Calculated properties

Compound; Symmetry; Case; experiment; Theory; Remark; Result
hexagonal TiB2; -; uniaxial [1-100] strain of +2.4%, laterally clamped; unstrained TiB2 (P6/mmm): band gap = 0 eV (a metal, no gap); revPBE; -; calculated band-gap energy 0.00 eV
cubic ScN; -; -; bulk modulus = 221 GPa (powder, synchrotron XRD in a diamond anvil cell to 53.9 GPa); PET-OMAD-S (machine-learned potential); -; K_0 192 GPa
hcp Zn; P63/mmc; +1.2% (0001) biaxial strain; -; GGA-PBEsol; -; "ρ_0λ along c 6.566 10⁻¹⁶ Ω m²; strain energy 2.709 meV per atom; mean biaxial stress (tension positive) 1.648 GPa"
Zr2TaWN2; P4mm; -; -; GGA-PBEsol; -; average volume per atom 14.4 A^3/atom
LiPtIn2; Fm-3m; -; -; DFT-LDA; without LO-TO splitting; highest-frequency Γ mode without LO–TO splitting 305 cm^-1
Cu2AgSn; P-6m2; -; -; GGA-PBEsol; -; average volume per atom 17.3 A^3/atom
RuCuAl; F-43m; -; -; GGA-PBEsol; -; K_0 160 GPa
L10 AuCu; P4/mmm; -; -; GGA-PBE; doubtful; average v_F 10.09 10⁵ m/s